First-principles data

ZrVAg in P4/nmm
functional: DFT (r2SCAN)
unit-cell edge length a: 3.088 Å
c-axis lattice parameter: 11.21 Å

Ta3ZnC2 in P63/mmc, Zr substituting for Ta (6-fold site), 1 in 24
functional: DFT (r2SCAN)
unit-cell edge length a: 3.150 Å
c-axis lattice parameter: 18.58 Å
mean dopant-site bond length (CN = 6): 2.303 Å
volumetric strain based on volume per atom: 0.616 %

LiAlTe2 in I-42d
functional: hybrid DFT (HSE06)
unit-cell edge length a: 6.368 Å
c-axis lattice parameter: 11.82 Å
D_calc: 4.005 g/cc
mean nearest-neighbour distance: 2.659 Å
minimum nearest-neighbour distance: 2.624 Å
expt.: a = 6.351, c = 11.691 Å

Zn4LaMg8 in I4/mmm, No. 139
functional: DFT (PBEsol)
unit-cell edge length a: 9.712 Å
c-axis lattice parameter: 5.510 Å

MgSeO4 in I-4
functional: DFT (PBEsol)
unit-cell edge length a: 5.391 Å
c-axis lattice parameter: 7.696 Å
D_calc: 2.484 g/cc
mean nearest-neighbour distance: 1.700 Å
minimum nearest-neighbour distance: 1.649 Å

AgAlSe2 in P42/m
functional: hybrid DFT (HSE06)
unit-cell edge length a: 6.524 Å
c-axis lattice parameter: 6.159 Å
D_calc: 3.709 g/cc
mean nearest-neighbour distance: 2.436 Å
minimum nearest-neighbour distance: 2.412 Å
expt.: AgAlSe2 (chalcopyrite, I-42d): density = 5.07 g/cm³ (X-ray)

Ga6P4AsSb in Pm, No. 6
functional: DFT (r2SCAN)
unit-cell edge length a: 6.859 Å
cell length b: 3.959 Å
c-axis lattice parameter: 9.714 Å

MoCs2Br6 in Fm-3m, No. 225, Cl at the Br position, 1 of 24 replaced
functional: DFT (r2SCAN)
unit-cell edge length a: 10.82 Å
mean shortest interatomic distance from the doping site: 2.382 Å
volumetric strain based on volume per atom: 0.312 %

AgSrO2 in P4/mmm, No. 123, Cu at the Ag position, 1 of 8 replaced
functional: DFT (r2SCAN)
unit-cell edge length a: 4.169 Å
c-axis lattice parameter: 3.365 Å
mean dopant-site bond length (CN = 4): 1.916 Å
volumetric strain based on volume per atom: -1.269 %

Ag6SrBa2 in P-31m, No. 162
functional: DFT (r2SCAN)
unit-cell edge length a: 8.372 Å
c-axis lattice parameter: 4.253 Å

Ta2WTi2C5 in R-3m, No. 166
functional: DFT (r2SCAN)
unit-cell edge length a: 3.105 Å
c-axis lattice parameter: 37.96 Å

NiIr2Fe in I-4m2, No. 119
functional: DFT (PBEsol)
unit-cell edge length a: 3.639 Å
c-axis lattice parameter: 7.511 Å
D_calc: 16.66 g/cc
mean nearest-neighbour distance: 2.573 Å
minimum nearest-neighbour distance: 2.573 Å

SnTiS3Se in Imm2, No. 44, Te at the Se position, 1 of 6 replaced
functional: DFT (r2SCAN)
unit-cell edge length a: 7.049 Å
cell length b: 7.596 Å
c-axis lattice parameter: 10.45 Å
mean dopant-site bond length (CN = 4): 2.948 Å
volumetric strain based on volume per atom: 1.524 %

TlLa2NaTe4 in P2/m, No. 10, Cd at the Tl position, 1 of 4 replaced
functional: DFT (r2SCAN)
unit-cell edge length a: 8.068 Å
cell length b: 4.651 Å
c-axis lattice parameter: 8.220 Å
mean dopant-site bond length (CN = 6): 3.326 Å
volumetric strain based on volume per atom: -1.477 %

SnZnCSe in I2_12_12_1, No. 24
functional: DFT (r2SCAN)
unit-cell edge length a: 5.211 Å
cell length b: 5.280 Å
c-axis lattice parameter: 11.30 Å

ordered CdS0.5Se0.5 in Cm, No. 8
functional: hybrid DFT (HSE06)
unit-cell edge length a: 15.69 Å
cell length b: 4.259 Å
c-axis lattice parameter: 7.374 Å